Calculated properties

HSE06 run on NbZr2TiN4 (Pmm2) finished: computed band gap = 0.00 eV
mBEEF run on AuReO4 (I-4) finished: formation energy = -1.03 eV/atom
LDA run on BaCd2P2 (P-3m1) finished: computed band gap = 0.53 eV; vs experiment: band gap 1.46 eV (powder, photoluminescence)
PET-OMat-S (machine-learned potential) run on MgLu2C2 (P-3m1) finished: bulk modulus = 112 GPa